Computed values

KRbCu2C4 (P4/mmm), 1 + 1 superlattice by DFT (PBEsol) (remark: doubtful) => electron effective mass 0.49 mₑ
Ta-Nb-Mn compound Ta5Nb5Mn2 (Pmma), 2/2 superlattice by SevenNet-l3i5 (machine-learned potential) => volume 17.2 Å³/atom
silver gallium sulfide AgGaS2 (P3m1) by DFT (PBEsol) => volume 18.4 Å³/atom [expt.: AgGaS2 (I-42d): volume = 21.30 Å³/atom (diffraction)]
hafnium bismuth telluride HfBiTe, two-dimensional structure, bilayer, 0° twist, Te atop Te by DFT-LDA => density of electronic states g(E) within roughly 0.2 eV on either side of the Fermi level 0.432 states/eV per atom, bilayer E_bind per unit area 0.410 J/m^2
niobium iridium platinum silicide Nb2IrPtSi2 (P2_1/c), 2/2 superlattice by TM (remark: doubtful: it includes the strain energy of another functional's geometry) => E_f -0.94 eV/atom
barium strontium copper oxide BaSrCuO3 (Pmmm), 1/1 superlattice by OFR2 (remark: doubtful) => largest atomic spin magnetic moment 0.128 μB
strontium platinum carbide SrPt3C (P4mm) by vdW-DF3-opt1 => density of electronic states g(E) within roughly 0.4 eV on either side of the Fermi level 0.225 states/eV per atom
Zr-Ti-Ag compound Zr2Ti2Ag (Cmmm), 1/1 superlattice by HSEsol => density of electronic states g(E) within roughly 0.4 eV on either side of the Fermi level 0.778 states/eV per atom